Computed values

Crystal  Space group  Theory  Formation energy from the elements [eV per atom]  measured
Li5BiS4  #166  r2SCAN+rVV10  -1.2  -
Ca2CoNi3  #194  r2SCAN meta-GGA  0.0  -
TiGa2  #63  r2SCAN meta-GGA  -0.4  -
MgBeF4  #88  r2SCAN0  -3.7  -
Cs2CaVF6  #225  r2SCAN meta-GGA  -3.4  -
Lu3Ni2Pb4  #174  r2SCAN meta-GGA  -0.3  -
Hf2Pt2Sn  #127  DFT (PBE)  -0.9  -
RbNaCu2Se4  #83  r2SCAN meta-GGA  -0.6  -
β-NaFeO2  -  HSE06 hybrid DFT  -1.8  formation enthalpy = -698.3 kJ/mol (orthorhombic, 298 K)
YBr3  #148  r2SCAN+D4  -2.1  formation enthalpy = -845.6 kJ/mol (298 K, solution calorimetry in 4 N HX)
Ac2MgSe4  #62  HSE06 hybrid DFT  -2.0  -
Ag2ZrIn  #225  r2SCAN meta-GGA  -0.2  -